compound & space group & case & lab value & theory & V/N [Å³ per atom] \\
\hline
Ta3Ti2C5 & C2/m & -0.75% uniaxial strain along [010] & - & DFT-r2SCAN & 10.7 \\
ZrHfMgSrO6 & Pmm2 & at a pressure of 4 GPa & - & DFT-PBEsol & 13.6 \\
Nb2WCN2 & I4mm & - & - & SevenNet-l3i5 (machine-learned potential) & 10.9 \\
SnPbSe2 & Pmm2 & - & - & PET-MAD-S 1.6 (machine-learned potential) & 28.9 \\
mitrofanovite Pt3Te4 & R-3m & ε_biax = +2% in the (0001) plane & unstrained Pt3Te4 (R-3m): volume 23.21 Å³/atom (diffraction) & PBE+D3(BJ) & 23.4 \\
CoFe3 & R-3m & -0.5% uniaxial strain parallel to [11-20] & - & DFT-PBE & 10.8 \\
alpha-SnO & P4/nmm & +1.2% biaxial strain in the (001) plane & unstrained SnO (P4/nmm): volume 17.48 Å³/atom (diffraction) & PBE+D3(BJ) & 17.8 \\
ordered Ta1.5Nb1.5VN4 & P3m1 & - & - & DFT-PBEsol & 10.1 \\
Sn8AuSb & C222 & ε_biax = +1.5% in the (001) plane & - & DFT-PBE & 28.7 \\
VZr3C4 & Pm-3m & ε_biax = +2% in the (110) plane & - & DFT (LDA) & 11.9 \\
CsSnBrI2 perovskite & P4/mmm & - & - & PET-MAD-S 1.6 (machine-learned potential) & 45.1 \\
SnSi & Pmma & - & - & BLYP & 29.6 \\
ZrHfBiLiO6 & F-43m & at a pressure of 9 GPa & - & DFT-PBEsol & 12.9 \\
Pt2Te2SeS & Pm & - & - & PET-MAD-S 1.6 (machine-learned potential) & 23.5 \\
GeSiO4 & Cmmm & +3% biaxial strain in the (001) plane & - & rigid-ion Morse (force field) & 9.2 \\
rock-salt CaO & Fm-3m & +1% biaxial strain in the (001) plane & unstrained CaO (Fm-3m): volume 13.91 Å³/atom (diffraction) & r²SCAN+D3(BJ)-ATM & 13.8 \\